First-principles data

compound  symmetry  system  method  remark  result  expt.
AuBr  -  sheet, +2% biaxial strain in its plane  DFT (PBEsol)  -  electron affinity 3.15 eV  -
rhombohedral VTiO3  R3c  -2.4% (11-20) biaxial strain  PET-OMat-S+D3(BJ) (machine-learned potential)  -  volume 10.4 Å³/atom  -
tetragonal ZrCs2F4I2  P4/mmm  -  DFT (PBE)  -  density 4.331 g/cm³; mean distance to the nearest neighbour 2.702 Å; lattice constant a 4.708 Å; lattice constant c 11.88 Å; mean distance from the I site to its 8 nearest neighbours 3.533 Å  -
zinc metasilicate ilmenite  -  -  DFT (PBEsol)  -  formation energy -2.25 eV/atom  ZnSiO3 (phase not stated): formation enthalpy -1260 kJ/mol, or -2.612 eV/atom (298 K)
orthorhombic Co2CaO4  Cmcm  -  DFT (LDA)  -  lattice constant a 2.896 Å; lattice constant b 9.329 Å; lattice constant c 9.346 Å; density 5.837 g/cm³; mean distance to the nearest neighbour 1.921 Å; shortest distance from Co to its first shell of neighbours 1.835 Å  -
monoclinic Ge2BiSb3Te8  Pm  -2.4% biaxial strain in (001), no Poisson relaxation  rev-vdW-DF2  -  energy relative to the unstrained cell 12.43 meV/atom; mean in-plane stress, positive in tension -2.538 GPa  -
orthorhombic PbSrO2  Pma2  -  DFT (PBE)  doubtful: it includes the strain energy of another functional's geometry  formation energy -1.86 eV/atom  -
rhombohedral SrPbNF  R3m  using the BaSrNF cell parameters  DFT (PBEsol)  -  mean electron effective mass 0.32 m_e  -
8H-silicon carbide  P63mc  -0.75% (0001) biaxial strain  DFT (PBE)  -  mean electron effective mass 0.38 m_e  unstrained SiC (α, P63mc): electron mass 0.6 m_e (averaged effective mass)
tetragonal SnTiPb2O6  I4/m  -  mBJ  -  mean electron effective mass 0.50 m_e  -
Zr3TiN4  P4/mmm  +1.5% biaxial strain in the (001) plane, other dimensions held  PET-MAD-S 1.6 (machine-learned potential)  -  energy relative to the unstrained cell 9.015 meV/atom; mean in-plane stress, positive in tension 7.977 GPa  -
rhombohedral Hg2PH  R3m  -  DFT (PBEsol)  -  density 9.050 g/cm³; mean distance to the nearest neighbour 2.134 Å; lattice constant a 4.162 Å; lattice constant c 15.89 Å; mean distance from the H site to its 4 nearest neighbours 2.269 Å  -
hexagonal FeBC  P63mc  +1% (11-20) biaxial strain  DFT (PBE)  -  density of states within about 0.2 eV of the Fermi level 0.399 states/eV per atom; spin polarisation near the Fermi level -27.75 %; largest spin moment on one atom 2.576 μB; energy relative to the unstrained cell 1.987 meV/atom; mean in-plane stress, positive in tension 4.342 GPa  -
GaSe  -  sheet  DFT (LDA)  -  ionization energy 5.89 eV  -
orthorhombic TiWO4  Cmmm  -  DFT (PBE)  -  volume 11.1 Å³/atom  -
rhombohedral Al2MgS2Se2  R-3m  -0.8% (0001) biaxial strain  DFT (LDA)  -  volume 21.6 Å³/atom  -
cubic PTO  -  -  PBE0  -  computed smallest direct gap 3.423 eV  -
K2YAuCl6  Fm-3m  -  SevenNet-0 (machine-learned potential)  -  volume 30.9 Å³/atom  -
β-Si3N4  P63/m  -2.4% biaxial strain in the (10-10) plane  DFT (PBEsol)  without LO-TO splitting  highest zone-center phonon frequency 1081 cm-1  unstrained Si3N4 (beta, P63/m): highest zone-centre phonon 1045 cm⁻¹ (ceramic, 300 K, micro-Raman)
trigonal HgPbSeTe  P3m1  -  DFT (PBEsol)  -  density 7.110 g/cm³; mean distance to the nearest neighbour 2.810 Å; lattice constant a 4.378 Å; lattice constant c 8.642 Å; mean distance from the Pb site to its 4 nearest neighbours 3.088 Å  -
monoclinic NiPd2Co  Cm  -  EAM (force field)  -  lowest optical phonon at the zone centre (negative if imaginary) 94.86 cm⁻¹  -
orthorhombic V2ZrNbSi4  Pmm2  -  WC  -  density of states within about 0.2 eV of the Fermi level 0.696 states/eV per atom  -
orthorhombic LaSO  Cmce  uniaxially strained by -1.5% along [100]  DFT (PBE)  -  computed smallest direct gap 2.011 eV  -
orthorhombic nickel germanide  Pnma  -  MACE-MPA-0 (machine-learned potential)  -  volume 13.7 Å³/atom  volume 13.40 Å³/atom (diffraction)
trigonal GaIn5PAs5  P3m1  -  PET-OMat-S+D3(BJ) (machine-learned potential)  -  formation energy -0.17 eV/atom  -
1T-palladium ditelluride  -  -  MACE-MPA-0 (machine-learned potential)  -  lowest optical phonon at the zone centre (negative if imaginary) 63.96 cm⁻¹  -
orthorhombic TiGeO4  Cmmm  -  rigid-ion Morse (force field)  -  bulk modulus 253 GPa  -
trigonal ordered Si0.5Ge0.5  P-3m1  -  rSCAN  -  computed band gap 0.41 eV  Si0.5Ge0.5 (alloy, amorphous): optical gap 1.45 eV (film, hydrogenated a-Si,Ge:H, about 50 at.% Ge, glow discharge, Tauc plot)
orthorhombic SnNiCu2  Amm2  uniaxially strained by -2.4% along [010]  DFT (PBEsol)  -  volume 13.2 Å³/atom  unstrained SnNiCu2 (Fm-3m): volume 13.26 Å³/atom (diffraction)
C54-titanium disilicide  -  8 GPa  DFT (PBEsol)  -  computed band gap 0.00 eV  TiSi2 (Fddd) at ambient pressure: band gap 0 eV (a metal, no gap)
rhombohedral AuSbO2  R-3m  using the AuAlO2 cell parameters  revPBE  -  density of states within about 0.2 eV of the Fermi level 0.422 states/eV per atom; mean Fermi velocity 4.665 10⁵ m/s  -
HfMoC  P3m1  -  DFT (PBEsol)  -  formation energy -0.48 eV/atom  -